monoclinic ordered GeS0.25Se0.25Te0.5 (Pm) by r2SCAN+rVV10 (remark: doubtful: it includes the strain energy of another functional's geometry) => energy of formation -0.09 eV/atom
rhombohedral ordered Tl2CTe0.5Se0.25S0.25 (R3m), +2% biaxial strain parallel to (11-20) by PBEsol => volume 25.6 Å³/atom
hexagonal ordered Cd0.5Zn0.5Se (P6_3mc) by HSE06 => theoretical smallest direct gap 1.420 eV; vs experiment: Cd0.5Zn0.5Se (alloy, F-43m): band gap 2.1 eV (experimental value quoted from Adachi's 2009 compilation)
trigonal Ge6O (P-31m) by PBEsol (remark: doubtful: the k-mesh, or the interpolation on it, may be too coarse) => density of states within about 0.2 eV of the Fermi level 0.494 states/eV per atom